According to PBEsol, K2Cd2STe2 [C2/m] has a directionally averaged hole effective mass (harmonic mean) of 0.451 m₀, an arithmetic mean of the Voigt and Reuss shear moduli of 7.51 GPa, a Hill-averaged Young's modulus of 19.92 GPa, a ν_H of 0.326, a speed of sound (longitudinal, polycrystalline) of 2.595 km/s and a polycrystalline shear wave velocity of 1.320 km/s.
According to HSE06, Pb2SrRb2Se4 [C2/m] has a calculated E_gap of 1.64 eV.
According to r2SCAN, antiperovskite Sr3NSb has a calculated E_gap of 0.54 eV. Measurements on Sr3NSb (Pm-3m) find a band gap of 1.15 eV (powder, diffuse reflectance).
At the PET-MAD-S 1.6 (machine-learned potential) level, ordered Ba0.25Sr0.75S0.25Se0.75 [Pmmm] shows an E_f of -2.41 eV/atom.
At the PBEsol level, Al2ZnCuLa [I-4m2] shows an E_f of -0.37 eV/atom.
At the r2SCAN level, RbKS [P42/mmc] shows a volume per atom of 36.7 Å^3/atom.
According to HSE06, ZnPd4La [Cmmm] (ε_biax = -4.5% in the (100) plane) has a lowest Γ-point phonon frequency excluding acoustic modes (imaginary reported as negative) of 48.65 1/cm.
According to HSE06, Hg2As3Br [C2/c] has a calculated smallest direct gap of 1.846 eV.
According to PET-MAD-S 1.6 (machine-learned potential), K2NaIrH6 [Fm-3m] (+1.6% biaxial strain in the (110) plane) has a volume per atom of 13.3 Å^3/atom.
According to r2SCAN, CdSr2H6 [Fm-3m] has a ρ_calc of 4.153 g/cc, an average nearest-neighbor distance of 2.147 angstrom, a unit-cell parameter a of 7.773 angstrom and a mean distance between the strontium site and the 12 closest atoms of 2.749 angstrom.
According to r2SCAN, ordered Ba0.25Ca0.75Se [P4/mmm] has a unit-cell parameter a of 4.371 angstrom, a lattice constant c of 12.23 angstrom, a ρ_calc of 4.077 g/cc, an average nearest-neighbor distance of 2.965 angstrom, a minimum first-shell distance around Ba of 3.091 angstrom and a maximum distance from Ba to its first-shell neighbors of 3.212 angstrom.
According to DD-r2SCANH, GaPOS3 [P1] (+1.2% axial strain in the [001] direction) has a calculated smallest direct gap of 5.069 eV.
At the LDA level, NbWS2Se2 [P3m1] shows a density of states N(E) averaged over approximately E_F ± 0.2 eV of 0.486 states/eV per atom.
At the mBEEF level, AgBaSb [P63/mmc] shows a volume per atom of 31.9 Å^3/atom. When it is measured, the volume is 30.99 Å³/atom (diffraction).
At the rev-vdW-DF2 level, Ta2CO [P4/mmm] shows a lowest Γ-point phonon frequency excluding acoustic modes (imaginary reported as negative) of -149.5 1/cm.
According to PBEsol, ScSi2 [P6/mmm] (remark: without LO-TO splitting) has a top zone-centre optical mode of 454 1/cm.
At the vdW-DF3-opt1 level, CuCdSr2 [R3m] shows an E_f of -0.15 eV/atom.
At the PBEsol level, Mo2Si3C5 [R3m] (-1% axial strain in the [0001] direction) (remark: without LO-TO splitting) shows a top zone-centre optical mode of 801 1/cm.
At the TM level, TlS3Cl [R3m] shows a calculated smallest direct gap of 1.794 eV.
According to PBEsol, Zn2RuNb [P4/mmm] has a C44 of 76.63 GPa, a direction-averaged ω_p of 6.546 eV, a Drude plasma frequency for light polarized in the basal plane of 7.288 eV, a Drude plasma energy ħω_p along the c axis of 4.726 eV, an orientation-averaged ρλ product of 7.288 10⁻¹⁶ Ω m² and a ρλ figure of merit for basal-plane transport of 6.089 10⁻¹⁶ Ω m².
According to PET-OMAD-S (machine-learned potential), Zr2VCN2 [Imm2] has an E_f of -1.35 eV/atom.
According to HSE06, ZrAl3-type InPd3 [I4/mmm] has a density of states N(E) averaged over approximately E_F ± 0.2 eV of 0.131 states/eV per atom.
At the PBEsol level, ordered In0.5Ga0.5S0.5Se0.5 [Pmn21] shows an E_f of -0.51 eV/atom.
At the PBEsol level, KMgTeI [P3m1] shows a directionally averaged hole effective mass (harmonic mean) of 0.473 m₀, an arithmetic mean of the Voigt and Reuss shear moduli of 8.33 GPa, a Hill-averaged Young's modulus of 22.14 GPa, a C11 of 35.70 GPa and a C12 of 14.02 GPa.
According to r2SCAN, Li3Fr2I2Br3 [C2/m] has a lowest Γ-point phonon frequency excluding acoustic modes (imaginary reported as negative) of -118.0 1/cm, an average electronic part of the relative permittivity of 2.937 and a long-wavelength index of refraction (isotropic average) of 1.714.
According to OFR2, AgK2Cs3Sb2 [R-3m] has a volume per atom of 40.0 Å^3/atom.
According to SOGGA11, AuK [Cmcm] has an E_f of 0.02 eV/atom.
At the r2SCAN+SOC level, W5Ru3 [P-4m2] shows an E_f of 0.13 eV/atom.
According to SCAN+rVV10, Sr6ZrO8 [Fm-3m] has a volume per atom of 17.3 Å^3/atom.
According to r2SCAN, In3BP3Sb [Amm2] (remark: doubtful) has an average electronic part of the relative permittivity of 12.09 and a long-wavelength index of refraction (isotropic average) of 3.477.
At the r2SCAN level, TaNb2Au6Ga3 [Cmmm] shows a density of states N(E) averaged over approximately E_F ± 0.4 eV of 0.479 states/eV per atom, a highest zone-center phonon frequency of the computed cell of 196.2 1/cm and an enthalpy of mixing ΔH_mix from the P4/mmm end members NbAu2Ga and TaAu2Ga of -0.761 meV per atom.
At the r2SCAN level, HfS2 [Fd-3m] shows a unit-cell parameter a of 10.36 angstrom, a ρ_calc of 5.801 g/cc and an average nearest-neighbor distance of 2.549 angstrom. In experiments on HfS2 (hexagonal, P-3m1), the density is 6.03 g/cm³ (theoretical density).